| Formula | Symmetry | Case | observed | Functional | Remark | Result |
|---|---|---|---|---|---|---|
| Ru2PdNi2Si10 | R3m, rhombohedral | - | - | SCAN | - | density of states within about 0.4 eV of the Fermi level 0.292 states/eV per atom |
| half-Heusler MgAuSn | F-43m, cubic | under 4.5 GPa | MgAuSn (F-43m) at ambient pressure: volume 21.95 Å³/atom (diffraction) | PET-MAD-S 1.6 (machine-learned potential) | - | volume 21 Å³/atom |
| Li2FeSe3 | C2/m, monoclinic | - | - | PBEsol | - | density 4.901 g/cm³; mean distance to the nearest neighbour 2.463 Å; lattice constant a 6.276 Å; lattice constant b 10.90 Å; lattice constant c 6.432 Å; β of the conventional cell 109.1 ° |
| CaSrZrSnO6 | P4/mmm, tetragonal | - | - | PBEsol | - | computed smallest direct gap 2.389 eV |
| CuH2N | I-4, tetragonal | under 2 GPa | - | r2SCAN | - | volume 10 Å³/atom |
| carborundum | P3m1, trigonal | - | SiC (3C, F-43m): Debye temperature 1200 K (quoted as acoustic-phonon Debye temperature, approximate); SiC (phase not stated): transverse speed of sound 7600 m/s, or 7.6 km/s (ceramic, 1.8% porosity) | Tersoff (force field) | - | transverse speed of sound in a polycrystal 7.526 km/s; elastic Debye temperature 1132 K |
| LaBiAl2O6 | I-42m, tetragonal | - | - | PW91 | doubtful: it includes the strain energy of another functional's geometry | energy of formation -2.7 eV/atom |
| SbTe3 | R3m, rhombohedral | - | - | PBE+D3 | - | volume 32 Å³/atom |
| tetragonal WSi2 | I4/mmm | - | formation enthalpy -94.1 kJ/mol (298 K) | PBEsol | doubtful: it includes the strain energy of another functional's geometry | energy of formation -0.4 eV/atom |
| Sn2S3Se | Pm, monoclinic | biaxially strained by +3% in the (100) plane | - | r2SCAN+rVV10 | - | volume 25 Å³/atom |
| Cd4TeS3 | P-43m, cubic | under uniaxial strain of +2.4% in the [111] direction | - | HSE06 | - | computed smallest direct gap 1.366 eV |
| cubic vanadium(IV) carbide | - | under 12 GPa | - | PBE | - | density of states within about 0.2 eV of the Fermi level 0.536 states/eV per atom; mean Fermi velocity 4.860 10⁵ m/s |
| NiAs-type zirconium monotelluride | - | - | volume 22.75 Å³/atom (diffraction) | PBEsol | - | volume 23 Å³/atom |
| YAl3O6 | R-3, rhombohedral | - | - | MACE-MPA-0+D3(BJ) (machine-learned potential) | without LO-TO splitting | top optical phonon 685 cm-1 |
| In3Al2As5 | R3m | - | - | r2SCAN | - | volume 26 Å³/atom |
| InAlO3 | R3m | -1% biaxial strain in the (11-20) plane | - | HSE06@PBE | - | computed smallest direct gap 4.191 eV |
| TaVO5 | P21/m, monoclinic | biaxially strained by +1.2% in the (001) plane | - | PBEsol | - | lattice constant a 3.959 Å; lattice constant b 3.768 Å; lattice constant c 12.26 Å; density 5.662 g/cm³; mean distance to the nearest neighbour 1.794 Å; shortest distance from V to its first shell of neighbours 1.587 Å |
| LaFeO3 | Pm-3m | - | LaFeO3 (orthorhombic perovskite, Pnma): ordered moment 4.6 μB (for Fe) | PW91 | - | density of states within about 0.2 eV of the Fermi level 0.443 states/eV per atom; spin polarisation near the Fermi level -56.94 %; largest spin moment on one atom 2.573 μB |
| Sn2PbSi | Pmm2 | -1.5% biaxial strain in the (001) plane | - | LDA | doubtful | density of states within about 0.2 eV of the Fermi level 0.055 states/eV per atom |
| VMo3S6Se2 | Pm, monoclinic | - | - | GFN1-xTB (tight binding) | doubtful: it relaxed to a cell whose proportions differ from the given one's by over 8%; without LO-TO splitting | top optical phonon 390 cm-1 |
| HfZr3Se8 | P-4m2 | - | - | HSE06@PBE | - | computed band gap 1.3 eV |
| LuGa2AlO6 | R3 | - | - | PBE0@PBE | - | computed smallest direct gap 5.981 eV |
| Fe3Co | Cmmm | - | - | TPSS | - | computed band gap 0.0 eV |
| inverse perovskite Ti3InN | - | - | - | HSE06 | - | computed band gap 0.0 eV |